Calculated properties

monoclinic NaMg4LaAs4 (P2/m, #10) by GGA-PBEsol -> incompressibility 52 GPa
Ga8Te4Se3S (P3m1) by PET-OMat-S+D3(BJ) (machine-learned potential) -> volume per atom 26.7 Å^3/atom
tetragonal zirconium dioxide by GGA-PBE -> structural energy difference relative to the Pca21 form 12.67 meV atom⁻¹
hexagonal Cd2In2O5 (P63/mmc, #194) by DFT-LDA -> calculated E_gap 0.00 eV
monoclinic GaAl3P2As2 (Pm, #6) by GGA-PBEsol -> effective mass of electrons 0.20 m0
rhombohedral Zr3O (R32, #155), -3% axial strain in the [11-20] direction by DFT-LDA -> volume per atom 16.9 Å^3/atom [measured: unstrained Zr3O (R-3c): volume = 17.83 Å³/atom (diffraction)]
trigonal MgCd2S2Se (P3m1, #156), 2 GPa by HSE06@PBE -> calculated direct gap Eg,dir 1.910 eV
tetragonal NbNO5 (P4/nmm, #129) by MACE-MPA-0 (machine-learned potential) -> frequency of the lowest Γ-point optical mode (negative values denote imaginary frequencies) -126.7 cm^-1
tetragonal Cs2Sn2Cl3Br3 (P-4m2, #115), +3.6% axial strain along [100] at fixed cross-section by HSE06@PBE -> calculated E_gap 1.45 eV [measured: unstrained CsSnCl1.5Br1.5 (alloy, Pm-3m): band gap = 2.26 eV (diffuse reflectance)]
tetragonal Nd2Fe3CoSi4 (P-4m2, #115) by GGA-PBE -> volume per atom 15.7 Å^3/atom
LaAuIn (P-62m) by GGA-PBE -> density of states N(E) averaged over approximately EF ± 0.2 eV 0.513 states/eV per atom, Hill shear modulus 30.53 GPa, polycrystalline Young's modulus (Hill) 79.96 GPa, C11 105.8 GPa, C12 37.32 GPa, C13 61.85 GPa
tetragonal BaCaPd4Sb4 (I4/mmm, #139) by r2SCAN meta-GGA -> volume per atom 24.5 Å^3/atom
tetragonal YSc2InN4 (I-4m2, #119), under biaxial strain of -1% in the (001) plane by DFT-LDA -> volume per atom 12.0 Å^3/atom
cubic SnF2 (tin(II) fluoride) (Fm-3m, #225) by DFT-LDA -> mass density 5.565 g/cm³, nearest-neighbor distance averaged over all atoms 2.476 Å, a 5.719 Å, Sn-site bond length averaged over the 8 nearest neighbours 2.476 Å [measured: SnF2 (C2/c): density = 4.85 g/cm³ (293 K)]
Mo2N (I41/amd), +2% uniaxial strain along [001] by DFT-LDA -> volume per atom 11.7 Å^3/atom [measured: unstrained Mo2N (I41/amd): volume = 11.76 Å³/atom (diffraction)]
rhombohedral Zn2SnGeO6 (R3, #146) by SevenNet-l3i5 (machine-learned potential) -> C44 71.91 GPa